Simulation summary

Calculations on polar orthorhombic (Pca21) Hf0.5Zr0.5O2 with Ge on 3.12% of the cation sites and Ti on 3.12% of the cation sites (stress-free, one quasi-random Hf15Zr15GeTiO64 cell) with HSE06 (remark: not checked against measurements) yield a unit-cell parameter a of 5.279 Å, a cell length b of 5.025 Å and a unit-cell parameter c of 5.060 Å. Calculations on polar orthorhombic (Pca21) ZrO2 with Gd on 18.8% of the cation sites and compensating vacancies on 4.69% of the O sites (stress-free, one quasi-random Zr26Gd6O61 cell) with PBEsol (remark: not checked against measurements; the polar phase is strongly distorted; a more distorted form of the stress-free polar phase is lower) yield a unit-cell parameter a of 5.239 Å, a cell length b of 5.131 Å and a unit-cell parameter c of 5.163 Å. Calculations on the Ruddlesden-Popper phase Sr5Ti4O13 ((001) film at 0% biaxial strain, space group Ccc2, the ideal Ruddlesden-Popper cell's axes a ≤ b) with PBEsol (remark: not checked against measurements) yield a cell parameter a of 3.886 Å, a unit-cell dimension b of 3.886 Å, a c-axis length of 35.825 Å, a volume per formula unit of 270.47 Å³ and a mean metal–anion–metal bridging angle between octahedra of 175.0 deg. With r2SCAN+rVV10, we obtain for polar orthorhombic (Pca21) HfO2 with Eu on 6.25% of the cation sites and compensating vacancies on 1.56% of the O sites (stress-free, one quasi-random Hf30Eu2O63 cell) (remark: not checked against measurements) a unit-cell parameter a of 5.253 Å, a cell length b of 5.037 Å and a unit-cell parameter c of 5.077 Å. Calculations on cubic AuLi2Sb [F-43m] with r2SCAN (remark: the lattice has imaginary phonons at 295 K in one or more functionals) yield an a-axis lattice constant of 6.554 Å. In experiments on AuLi2Sb (F-43m), a = 6.441 Å (ordered Zintl phase). With PBEsol, we obtain for polar orthorhombic (Pca21) Hf0.5Zr0.5O2 with Gd on 3.12% of the cation sites and Ta on 3.12% of the cation sites (stress-free, one quasi-random Hf15Zr15GdTaO64 cell) (remark: not checked against measurements) a unit-cell parameter a of 5.249 Å, a cell length b of 5.042 Å and a unit-cell parameter c of 5.064 Å. With r2SCAN, we obtain for L12 Pd3Sc an a-axis lattice constant of 3.974 Å. In experiments on it, a = 3.969 Å (diffraction). With PBEsol, we obtain for Ruddlesden-Popper Sr2TiO4 with 1 Ba for Sr in 4 formula units (stress-free, space group P4mm, the ideal Ruddlesden-Popper cell's axes a ≤ b) (remark: not checked against measurements) a cell parameter a of 3.887 Å, a unit-cell dimension b of 3.887 Å, a c-axis length of 12.593 Å, a volume per formula unit of 95.13 Å³ and a mean metal–anion–metal bridging angle between octahedra of 179.2 deg. Calculations on the polar o-phase of Hf0.5Zr0.5O2 (Pca2₁) ((011) film at -1% biaxial strain, one quasi-random Hf16Zr16O64 cell) with r2SCAN (remark: not checked against measurements) yield a unit-cell parameter a of 5.214 Å, a cell length b of 5.052 Å and a unit-cell parameter c of 5.072 Å. With PBEsol, we obtain for polar orthorhombic (Pca21) ZrO2 with Ca on 3.12% of the cation sites and compensating vacancies on 1.56% of the O sites ((001) film at -2% biaxial strain, one quasi-random Zr31CaO63 cell) (remark: not checked against measurements) a unit-cell parameter a of 5.154 Å, a cell length b of 4.953 Å and a unit-cell parameter c of 5.162 Å. With r2SCAN, we obtain for h-BN-like Al0.75Sc0.25N with 8.33% B substitution on the cation sublattice, layers constrained to be planar (clamped to the wurtzite phase's (0001) plane at 0% biaxial strain, one quasi-random Al32Sc12B4N48 cell) (remark: not checked against measurements) a unit-cell parameter a of 3.210 Å and a unit-cell parameter c of 4.578 Å. With r2SCAN, we obtain for wurtzite-type AlN with calcium substituted on 16.7% and silicon on 16.7% of the cation sites ((0001) film at 0% biaxial strain, one quasi-random Al32Ca8Si8N48 cell) (remark: not checked against measurements) a unit-cell parameter a of 3.185 Å and a unit-cell parameter c of 5.086 Å. With r2SCAN, we obtain for rock salt AlN with Yb on 4.17% of the cation sites (stress-free, one quasi-random Al46Yb2N48 cell) (remark: not checked against measurements) a unit-cell parameter a of 4.083 Å. With r2SCAN, we obtain for Al0.67Sc0.33N in the flat-layer P6_3/mmc-type hexagonal structure (planarity imposed), cation sites 18.8% occupied by Si and 6.25% vacant for charge neutrality (stress-free, one quasi-random Al20Sc16Si9N48 cell) (remark: not checked against measurements) a unit-cell parameter a of 3.389 Å and a unit-cell parameter c of 4.328 Å. Calculations on rs-ZnO with 4.17% In and 2.08% charge-compensating vacancies on the cation sites (stress-free, one quasi-random Zn45In2O48 cell) with PBEsol (remark: not checked against measurements) yield a unit-cell parameter a of 4.279 Å. Calculations on Al-doped anatase TiO2 with 2 Al substituting for Ti and 1 oxygen vacancy per 8 formula units (lowest arrangement found, stress-free, space group P-1, the ideal anatase cell's axes a ≤ b) with LDA (remark: not checked against measurements; the anatase cell is partly reconstructed; a lower form of the anatase cell exists; its symmetry isn't settled) yield a cell parameter a of 3.392 Å, a unit-cell dimension b of 3.578 Å, a c-axis length of 10.212 Å, a volume per formula unit of 30.12 Å³ and a largest departure of a unit-cell angle from 90° of 13.0 deg.